Simulation summary

formula	space group	case	measured	method	conduction band minimum below the vacuum level [eV]
Cd5S4Se	R3m	(11-20) surface, 6.2 Å film	-	DFT-PBEsol	4.13
HInO₂ (100)	Pmn2₁	9.9 Å film	-	DFT-PBEsol	4.82
chalcopyrite GeP₂Zn (110)	-	3.9 Å film	GeP2Zn (I-42d): electron affinity 3.58 eV	HSE06@PBE	4.16
Ge₂Si (100)	Imma	5.9 Å film, hydrogen-capped	-	HSE06@PBE	2.81
rocksalt PbTe (001)	Fm3̄m	9.6 Å film	PbTe (Fm-3m): electron affinity 4.6 eV (photoemission)	DFT-PBEsol	3.79
Al2InGa3Sb6	Cm	(010) surface, 6.6 Å film	-	DFT-r2SCAN	4.66
Be₄CdS₃Se₂ (112̄0)	R3m	7.2 Å film	-	DFT-PBEsol	3.36
matlockite ClFPb (100)	-	8.1 Å film	-	DFT-PBE	3.10